Formula, Symmetry, Theory, Remark, Result, experiment
Ge2 Rh1 Si3 Zr3, P-62m, HSE06, doubtful: it includes the strain energy of another functional's geometry, E_f -0.6 eV per atom, -
Ti2AlC MAX phase, P63/mmc, r2SCAN, -, mass density 4.036 g cm⁻³; mean nearest-neighbour (NN) spacing 2.299 Å; a-axis lattice constant 3.055 Å; c 13.72 Å; mean bond length between the Ti site and its 3 nearest neighbours 2.103 Å, "density = 4.1 g/cm³ (211 MAX phase), a = 3.063, c = 13.645 Å (powder, X-ray diffraction)"